Calculated properties

| Formula | Space group | System | experiment | Functional | Result |
|---|---|---|---|---|---|
| orthorhombic Ba6ZrTe3Se5 | No. 42 | - | - | DFT (r2SCAN) | lowest optical phonon at the zone centre (negative if imaginary) 39.24 cm⁻¹; mean electronic relative permittivity 5.183; long-wavelength refractive index (mean over directions) 2.276 |
| monoclinic Cs2Al2Se3S | No. 6 | - | - | DFT (PBEsol) | transverse speed of sound in a polycrystal 1.257 km/s; elastic Debye temperature 126.9 K |
| MoSiGe | P3212 | - | - | HISS | hole mass (harmonic mean over directions) 0.504 m_e; energy of mixing from MoSi2 and MoGe2 in the P6222 structure 29.28 meV/atom |
| rhombohedral K6Au2Se3S | No. 146 | - | - | DSH | calculated band gap 4.34 eV |
| Ta3Mg | P4/mmm | on the lattice of Ta3In | - | DFT (r2SCAN) | lowest optical phonon at the zone centre (negative if imaginary) 101.2 cm⁻¹ |
| tetragonal Sc6CoRu3Ni2 | No. 107 | - | - | DFT (PBEsol) | longitudinal speed of sound in a polycrystal 5.783 km/s; transverse speed of sound in a polycrystal 3.106 km/s; elastic Debye temperature 414.4 K |
| HfWSe2Te2 | P-6m2 | - | - | rVV10 | density of states within about 0.2 eV of the Fermi level 0.418 states/eV per atom |
| tetragonal NiPtAl2 | No. 123 | - | - | DFT (PBEsol) | volume 13.1 Å³ per atom |
| monoclinic CsKLi4LaAcAs4 | No. 8 | - | - | TASK | hole mass (harmonic mean over directions) 0.480 m_e |
| tetragonal WNi6Sn | No. 123 | - | - | HISS | volume 11.9 Å³ per atom |
| NbN | Cm | - | NbN (Fm-3m): band gap 0 eV (a metal, no gap) | DFT (r2SCAN) | calculated band gap 0.00 eV |
| rhombohedral CuNO3 (copper(I) nitrate) | No. 167 | - | - | hybrid DFT (HSE06) | lattice constant a 4.816 Å; lattice constant c 16.13 Å; density 3.861 g/cm³; mean distance to the nearest neighbour 1.449 Å |
| Hf2Ta3N4 | P-3m1 | - | - | SevenNet-0 (machine-learned potential) | lowest optical phonon at the zone centre (negative if imaginary) 34.40 cm⁻¹ |
| rhombohedral ScNaTe2 | No. 160 | - | - | DFT (PBEsol) | volume 31.2 Å³ per atom |
| tetragonal Mg4S2SeTe | No. 121 | - | - | DFT (PBEsol) | electron effective mass 0.24 electron masses |
| monoclinic Pb5ZnSe6 | No. 12 | on the lattice of Pb5CdSe6 | - | HISS+SOC | calculated smallest direct gap 1.058 eV |